Calculations on ZrGe2Si3N8 (space group Cc) with r²SCAN yield a calculated largest energy gap near the Fermi level of 3.463 eV and a calculated energy of the lowest unoccupied state relative to the highest occupied state of 3.463 eV.
Calculations on lead replacing sodium (Pb_{Na}) (8-fold site) in Na₂PtSe₂ (space group No. 36) (1/12 substitution) with r²SCAN yield a calculated largest energy gap near the Fermi level of 1.153 eV and a calculated energy of the lowest unoccupied state relative to the highest occupied state of 0.000 eV.
With evGW@r2SCAN, we obtain for HZO (HfZrO₄) (space group No. 141) a calculated largest energy gap near the Fermi level of 5.438 eV and a calculated energy of the lowest unoccupied state relative to the highest occupied state of 5.438 eV.
Calculations on niobium replacing zinc (Nb_{Zn}) in ilmenite-type zinc metastannate (space group No. 148) (1/8 substitution) with HSE06 yield a calculated largest energy gap near the Fermi level of 1.885 eV and a calculated energy of the lowest unoccupied state relative to the highest occupied state of 0.000 eV. In the lab, undoped ZnSnO3 (R-3) shows a band gap of 3.7 eV (powder, optical absorption).
Calculations on nitrogen replacing oxygen (N_{O}) (site 2 of 4) in Cs₂Li₂TiO₄ (space group No. 2) (1/16 substitution) with HSE06 (remark: doubtful) yield a calculated largest energy gap near the Fermi level of 2.307 eV.
With HSE06, we obtain for MoWO6 (space group P4mm) a calculated largest energy gap near the Fermi level of 1.120 eV and a calculated energy of the lowest unoccupied state relative to the highest occupied state of 1.120 eV.
With HSE12, we obtain for a neutral Se vacancy (site 1 of 3) in Cd5Zn2S4Se3 (space group R3m) (42-atom cell) a calculated largest energy gap near the Fermi level of 1.732 eV and a calculated energy of the lowest unoccupied state relative to the highest occupied state of 1.732 eV.
With r²SCAN, we obtain for AlICl6 (space group P21) a calculated largest energy gap near the Fermi level of 2.547 eV and a calculated energy of the lowest unoccupied state relative to the highest occupied state of 2.547 eV.